We ran PBEsol on the (0001) surface of GaAlO3 (R-3) (17.7 Å film) and found that its calculated band-gap energy is 3.78 eV. When GaAlO3 (alloy, R-3c) is measured, the band gap is 6.45 eV (film, XPS energy-loss onset).
We ran PBE on the (110) surface of rutile TiO2 (P42/mnm) (16.1 Å film) and found that its calculated band-gap energy is 1.73 eV. In experiments on bulk TiO2 (rutile, P42/mnm), the band gap is 3.0 eV (bulk).
We ran PBEsol on a (010) slab of VMoGe4 (#11) (5.2 Å thick layer) and found that its calculated band-gap energy is 0.00 eV.
When a (110) slab of TiCrN2 (#123) (8.4 Å thick layer) is calculated with WC, the calculated band-gap energy is 0.00 eV.
When a (010) slab of LiC (#71) (7.2 Å thick layer) is calculated with PBE, the calculated band-gap energy is 2.83 eV.
We ran RPBE on a (100) slab of NaAlSi (#129) (8.2 Å thick layer) (remark: doubtful: the gap is so narrow that the bands may be crossed or inverted) and found that its calculated band-gap energy is 0.11 eV. Measurements on bulk NaAlSi (P4/nmm) find a band gap of 0 eV (a metal, no gap).
We ran PBE0@PBE on a (11-20) slab of LaYO3 (#156) (5.7 Å thick layer) and found that its calculated band-gap energy is 4.55 eV.
We ran rVV10 on CdAsSe3 (#148) and found that its calculated band-gap energy is 0.48 eV.
When a (110) slab of Ti2ZrCN2 (#107) (8.7 Å thick layer) is calculated with vdW-DF-cx, the calculated band-gap energy is 0.00 eV.
We ran r2SCAN on ordered Hf0.5Ti0.5O2 (#7) and found that its calculated band-gap energy is 3.27 eV. When Hf0.5Ti0.5O2 (orthorhombic, Pbcn) is measured, the optical gap is 3.42 eV (film, as deposited, indirect allowed transition, XPS Hf:Ti 0.48:0.52, optical absorption).
When K3TaSb2O9 (#65) is calculated with PBEsol, the calculated band-gap energy is 0.57 eV.
When Al3AsSb2 (P3m1) is calculated with LAK, the calculated band-gap energy is 0.97 eV.
We ran HSE06 on a (001)-oriented film of ordered Zr0.5Ti0.5O2 (~8 Å thick ({001} of the parent tetragonal lattice), outermost O replaced by Se) and found that its calculated band-gap energy is 1.93 eV.
When the (100) surface of TiPtGe2 (Pmn21) (5.5 Å film) is calculated with PBE, the calculated band-gap energy is 0.00 eV.
We ran PBE0@PBE on a sheet of Bi5SbTe9 (Cm) (1 layer) and found that its calculated band-gap energy is 2.02 eV.
We ran BLYP on a (001)-oriented film of FeCoNi (about 12 Å thick, orientation given in the ordered crystal's axes, with palladium in place of the outermost iron) and found that its calculated band-gap energy is 0.00 eV.
When Zr2HfNbO8 (I-42m) is calculated with rSCAN, the calculated band-gap energy is 0.00 eV.
We ran LDA on a (101) film of BaZn2As2 (about 12 Å thick (on the ordered crystal's own axes)) and found that its calculated band-gap energy is 0.32 eV.
We ran HSE06@PBE on In2AlAs3 (#119) and found that its calculated band-gap energy is 0.97 eV.
When a (100) slab of NbTi (#65) (6.4 Å thick layer) is calculated with PBEsol, the calculated band-gap energy is 0.00 eV.
When Ba2OS (R-3m) is calculated with HSEsol, the calculated band-gap energy is 2.96 eV.
When a (11-20) slab of NaYF4 (#166) (7.7 Å thick layer) is calculated with r2SCAN, the calculated band-gap energy is 6.99 eV.
We ran PBEsol on YAlF6 (P4/mmm) and found that its calculated band-gap energy is 6.54 eV.
When FePCl (#31) is calculated with PBE, the calculated band-gap energy is 0.61 eV.